Computed values

Calculations on GaAl5P5As (Cm) (-2% biaxial strain in the (001) plane) with PBEsol yield a frequency of the lowest Γ-point optical mode (negative values denote imaginary frequencies) of 76.32 cm^-1, a direction-averaged optical dielectric constant of 8.862 and an isotropically averaged refractive index n(λ → ∞) of 2.977.
Calculations on ZrCdCu (P-6m2) with r2SCAN+rVV10 yield a bulk resistivity × MFP, basal plane of 31.24 10⁻¹⁶ Ω m² and a ρλ figure of merit for c-axis transport of 5.869 10⁻¹⁶ Ω m².
With PET-OMAD-S+D3(BJ) (machine-learned potential), we obtain for Cd$_5$Se$_3$Te$_2$ (Imm2) (-1.6% (010) biaxial strain) a V/N of 29.0 A^3/atom.
With r²SCAN, we obtain for MnRu$_4$Ga$_3$ (R-3m) (remark: not the ground state) a volumetric mass density of 10.35 g cm⁻³, a mean nearest-neighbor separation of 2.566 Å, a cell parameter a of 4.233 Å, a c-axis lattice parameter of 20.73 Å and a mean radius of the first coordination shell around the ruthenium site of 2.703 Å.
With BLYP+D3(BJ), we obtain for BiAsSe$_3$ (R3m) (at 2 GPa) a calculated bandgap energy of 0.20 eV.
With r²SCAN, we obtain for TaNb$_4$W (C2/m) an electronic DOS in a window of about ±0.4 eV centered on the Fermi energy of 1.155 states/eV per atom, an ω$_{max}$(Γ) of the simulation cell of 214.8 cm^-1 and an alloy formation enthalpy from the C2/m parent compounds Ta$_5$W and Nb$_5$W of 7.971 meV atom⁻¹.
In the lab, Cs2TeI6 (Fm-3m) shows a density of 4.7 g/cm³ (cubic) and a = 11.589 Å (10 K, time-of-flight neutron powder diffraction). With HSE06, we obtain for Cs$_2$TeI$_6$ (Fm-3m) a volumetric mass density of 4.460 g cm⁻³, a mean nearest-neighbor separation of 3.222 Å, a cell parameter a of 11.98 Å and a mean radius of the first coordination shell around the iodine site of 2.932 Å.
Calculations on Ni6HfAl (P-6m2) with MACE-MPA-0 (machine-learned potential) (remark: without LO-TO splitting) yield a highest optical phonon frequency at Γ of 267 cm^-1.
Calculations on NbZn$_2$ (P6/mmm) with HISS+SOC (remark: without LO-TO splitting) yield a highest optical phonon frequency at Γ of 266 cm^-1.
Calculations on In5AlN3P3 (P3m1) (+5.4% shear strain between [0001] and [1-100]) with r²SCAN yield a mean nearest-neighbor separation of 2.219 Å, a shortest N–neighbor distance in the first coordination shell of 1.880 Å and a distance from N to its farthest first-shell neighbor of 2.278 Å.
Calculations on Zr$_3$Nb$_3$Ir$_2$ (Pmm2) with PBEsol yield a frequency of the lowest Γ-point optical mode (negative values denote imaginary frequencies) of 107.3 cm^-1, an electron-phonon mass enhancement parameter λ of 0.512 and a mean free path l$_e$ of conduction electrons at 300 K of 3.721 nm.
With r²SCAN, we obtain for Y$_2$PdAuAl$_4$ (Amm2) an electron-phonon mass enhancement parameter λ of 0.264 and a mean free path l$_e$ of conduction electrons at 300 K of 12.48 nm.
With PBEsol, we obtain for SrPt$_2$Au$_3$ (P6/mmm) a bulk resistivity × MFP, basal plane of 17.14 10⁻¹⁶ Ω m², a ρλ figure of merit for c-axis transport of 9.784 10⁻¹⁶ Ω m², a Voigt-Reuss-Hill Poisson ratio ν$_{VRH}$ of 0.339, a polycrystalline P-wave velocity of 3.686 km/s, a polycrystalline shear wave velocity of 1.821 km/s and a Debye temperature from elastic wave velocities of 225.2 K.
Calculations on BeHgCdTe$_3$ (Imm2) with r²SCAN (remark: without LO-TO splitting) yield a highest optical phonon frequency at Γ of 422 cm^-1.
In the lab, Ge3N4 (Fd-3m) shows a highest zone-centre phonon of 854 cm⁻¹ (polycrystal, Raman). Calculations on phenacite-type Ge$_3$N$_4$ with r²SCAN (remark: without LO-TO splitting) yield a highest optical phonon frequency at Γ of 916 cm^-1.
With mTASK, we obtain for Al$_5$N$_3$As$_2$ (R3m) (using the Ga$_5$N$_3$As$_2$ cell parameters) an electronic DOS in a window of about ±0.2 eV centered on the Fermi energy of 0.078 states/eV per atom.
With PBEsol, we obtain for Mg4AlSn (P4/mmm) a V/N of 24.8 A^3/atom.
With r²SCAN, we obtain for LaInTe$_2$ (Amm2) an orientationally averaged effective hole mass (harmonic average) of 0.384 m_0.
With PBEsol, we obtain for SrCu3Ga (I4mm) a frequency of the lowest Γ-point optical mode (negative values denote imaginary frequencies) of 30.05 cm^-1.
Calculations on InGa$_4$P$_2$Sb$_3$ (R3m) (at 2 GPa) with PET-MAD-S 1.6 (machine-learned potential) yield a frequency of the lowest Γ-point optical mode (negative values denote imaginary frequencies) of 34.47 cm^-1.
With PBEsol, we obtain for Mg$_2$Zn$_3$S$_3$Te$_2$ (R3m) (remark: doubtful: the gap is so narrow that the bands may be inverted) an electron effective mass m* of 0.14 m_0.
With HSE06, we obtain for CsKSeF$_6$ (P312) a calculated bandgap energy of 5.85 eV.
With BEEF-vdW, we obtain for In$_2$AlGaTe$_4$ (P1) a formation energy per atom of -0.35 eV per atom.
With rev-vdW-DF2, we obtain for La6AsP3Se2 (C2) (+0.8% biaxial strain in the (100) plane) an electronic DOS in a window of about ±0.4 eV centered on the Fermi energy of 0.364 states/eV per atom.